Calculated properties

The (101) surface of LaNi2Zn3 (Pnma) (no spin) was studied in r²SCAN, where its WF equals 3.23 eV. Measurements on PdGe (Pnma) find a volume of 15.75 Å³/atom (diffraction). Within r²SCAN, orthorhombic palladium monogermanide is found to have a cell volume per atom of 16.1 Å³ per atom. NaGeN (P63mc) was studied in a fit to the RPA's screening (on r2SCAN's bands), where its screening parameter equals 1.25 Å⁻¹. Zr$_2$Si$_2$SbTe (P2$_1$/m, #11) was studied in r²SCAN, where its magnetic moment per atom equals 0.00 μB per atom. Within GGA-PBEsol, Ta2WAgP2S2 (P-6m2) is found to have a shear modulus of 46 GPa and a modulus of elasticity of 125 GPa. Na2SbAsTe4 (P2/m) was studied in r2SCAN+rVV10, where its shear modulus equals 21 GPa and its modulus of elasticity equals 53 GPa. Measurements on K2GeF6 (P-3m1) find a volume of 14.13 Å³/atom (diffraction). Within r2SCAN+rVV10, K2GeF6 (P-3m1) is found to have a cell volume per atom of 13.5 Å³ per atom. Within r2SCAN+rVV10, CdSiTe$_3$ (C222$_1$, #20) is found to have a D$_{calc}$ of 5.14 g/cm^3, an energy above the convex hull of competing phases of 19 meV atom⁻¹ and an E$_{coh}$ of 2.95 eV per atom. Ba$_7$Ag$_8$C$_{32}$ (Pmmm, #47) was studied in r2SCAN+rVV10, where its bulk modulus K equals 79 GPa. Ta$_2$Ni$_4$Ir$_3$Al$_6$ (R3m, #160) was studied in r²SCAN, where its bulk modulus K equals 199 GPa. pyrochlore Lu2V2O7 (Fd-3m) was studied in r2SCANh, where its formation enthalpy equals -3.28 eV per atom. BaSrScGaSnO$_3$ (Pbcm, #57) was studied in r²SCAN, where its magnetic moment per atom equals 0.00 μB per atom. Ti$_7$Ta$_2$Sn$_2$C$_6$As$_2$ (R-3m, #166) was studied in r²SCAN, where its shear modulus equals 107 GPa and its modulus of elasticity equals 267 GPa. Within r²SCAN, Mg$_3$Cr$_2$O$_9$ (P2$_1$/m, #11) is found to have a cell volume per atom of 13.8 Å³ per atom. In the lab, Ga0.5In0.5As (alloy, F-43m) shows a band gap of 0.72 eV (polycrystal, 300 K, direct, n = 5e16 to 2.5e18 cm-3, photoconductivity). Within r2SCANh, InGaAs2 (I-42d) is found to have a calculated smallest valence-to-conduction band separation at the same k-point of 0.94 eV, a D$_{calc}$ of 5.50 g/cm^3 and an energy above the convex hull of competing phases of 10 meV atom⁻¹. Li$_4$Sr$_2$LuAlSiN$_6$(11-1) surface (Cm, #8) was studied in r²SCAN (remark: may be polar), where its surface formation energy equals 1.11 J/m^2. Within r2SCAN+rVV10, Ba$_2$O(11-21) surface (P-3m1, #164) is found to have a surface formation energy of 0.28 J/m^2. Ba$_3$AlHO$_4$ (I4/mcm, #140) was studied in HSE, where its calculated smallest valence-to-conduction band separation at the same k-point equals 5.15 eV. L10 PdAu(101) surface was studied in r²SCAN, where its WF equals 5.32 eV. Within r2SCAN+rVV10, TlScO$_2$(OH)$_2$ (Pm, #6) is found to have a D$_{calc}$ of 5.76 g/cm^3, an energy above the convex hull of competing phases of 74 meV atom⁻¹ and an E$_{coh}$ of 4.66 eV per atom. Na$_2$HfMoO$_6$ (P-31c, #163) was studied in r²SCAN, where its shear modulus equals 13 GPa and its modulus of elasticity equals 36 GPa. Within r²SCAN, Y$_2$AgPO$_2$ (P6$_3$/mmc, #194) is found to have a bulk modulus K of 117 GPa. Within HSE, KSr$_2$Y$_2$Ge$_2$O$_8$(AsO$_4$) (I4$_1$/acd, #142) is found to have a formation enthalpy of -2.56 eV per atom. Nb5Rh5GaGe4 (I-4) was studied in r²SCAN, where its D$_{calc}$ equals 8.47 g/cm^3, its energy above the convex hull of competing phases equals 60 meV atom⁻¹, its E$_{coh}$ equals 5.77 eV per atom and its DOS at E$_F$ equals 0.63 per eV per atom.